First-principles data

CaMnF4 (No. 141) / DFT-r2SCAN / largest atomic magnetic moment 4.40 Bohr magnetons / saturation magnetization 0.00 T / energy gain of the FM state over the most stable alternative spin configuration -9 meV per magnetic atom
RbCr2SbSe2 (No. 187) / r2SCAN+rVV10 / formation enthalpy -0.75 eV atom⁻¹
Cr2WTe6 (No. 11) / DFT-PBE / formation enthalpy -0.15 eV atom⁻¹
Li3Mn4Ni5Ge4 (No. 215) / DFT-r2SCAN / largest atomic magnetic moment 3.74 Bohr magnetons / saturation magnetization 0.99 T / modulus of the electron spin polarization P(EF) 16 % / energy gain of the FM state over the most stable alternative spin configuration 164 meV per magnetic atom
ZrNbB4 (No. 71) / DFT-r2SCAN / mean atomic volume 9.7 Å³ per atom
Lu2CdS4 (Fd-3m) / DFT-HSE06 / theoretical energy gap 2.13 eV [experiment: band gap 2.5 eV (powder, 300 K, optical)]
Zr5RuSb2 (No. 140) / DFT-r2SCAN / formation enthalpy -0.66 eV atom⁻¹
K3Si2F11 (No. 139) / DFT-PBE / ρ 2.53 g cm⁻³ / signed distance to the hull of all other phases (positive above) 8 meV atom⁻¹ / crystal binding energy relative to isolated atoms 4.67 eV atom⁻¹
3R-TaSe2 / optB86b-vdW / ρ 8.53 g cm⁻³ / N(EF) 0.88 per eV per atom [experiment: density 8.6 g/cm³ (3R)]
CaGdCu2Ge2 (P-3m1) / DFT-r2SCAN / shear modulus of elasticity 41.1 GPa / Young's modulus E 104 GPa
KMnO2 (No. 59) / r2SCAN+U / mean atomic volume 13.2 Å³ per atom
CsSn2I6 (Fd-3m) / r2SCAN+rVV10 / mean atomic volume 54.6 Å³ per atom
Y3Mg2Ga3 (No. 193) / DFT-PBE / formation enthalpy -0.42 eV atom⁻¹
VBO3 (No. 12) / DFT-PBE / formation enthalpy -2.24 eV atom⁻¹
Li3V2O5 (No. 2) / r2SCAN+U / formation enthalpy -2.46 eV atom⁻¹
Al3B5C (No. 189) / DFT-PBE / total magnetic moment per atom 0.00 Bohr magnetons per atom
1T-IrTe2 / r2SCAN+rVV10 / ρ 10.17 g cm⁻³ / signed distance to the hull of all other phases (positive above) 37 meV atom⁻¹ / crystal binding energy relative to isolated atoms 4.51 eV atom⁻¹ / N(EF) 0.57 per eV per atom [experiment: density 10.3 g/cm³ (X-ray density)]
BeMnCl4 (I-4) / r2SCAN+U / largest atomic magnetic moment 4.37 Bohr magnetons / saturation magnetization 0.00 T / energy gain of the FM state over the most stable alternative spin configuration -1 meV per magnetic atom
CsLuO2 (No. 166) / TASK / theoretical Eg^dir − Eg (TASK) 0.31 eV
Sb2O2(SO4) (No. 18) / DFT-PBE / total magnetic moment per atom 0.00 Bohr magnetons per atom
CrS (Fm-3m) / r2SCAN+rVV10 / formation enthalpy -0.91 eV atom⁻¹ [experiment: CrS (phase not stated): formation enthalpy -0.7799 eV/atom (298.15 K)]
CsKHg2F6 (Fm-3m) / DFT-r2SCAN / mean atomic volume 18.9 Å³ per atom
NdHfN2 (No. 166) / DFT-PBE / shear modulus of elasticity 131.8 GPa / Young's modulus E 323 GPa
CoVO3 (Cc) / r2SCAN+U / ρ 5.29 g cm⁻³ / signed distance to the hull of all other phases (positive above) 59 meV atom⁻¹
Ca2SnP2Cl2 (R-3m) / DFT-PBE / theoretical energy gap 0.30 eV
EuNi5 (No. 191) / DFT-PBE / theoretical energy gap 0.00 eV
Fe6InAlH2 (No. 225) / DFT-r2SCAN / mean atomic volume 10.8 Å³ per atom
YMnAl (Amm2) / DFT-r2SCAN / largest atomic magnetic moment 3.77 Bohr magnetons / saturation magnetization 0.01 T / modulus of the electron spin polarization P(EF) 2 % / energy gain of the FM state over the most stable alternative spin configuration -111 meV per magnetic atom
Ba2LaTaO6 (No. 14) / DFT-PBE / formation enthalpy -3.09 eV atom⁻¹
Hf3Nb2N4 (No. 166) / DFT-r2SCAN / bulk elastic modulus 266 GPa
Au2BeZn2 (No. 187) / DFT-PBE / formation enthalpy -0.12 eV atom⁻¹
Na4CdAs2 (No. 166) / r2SCAN+rVV10 / formation enthalpy -0.49 eV atom⁻¹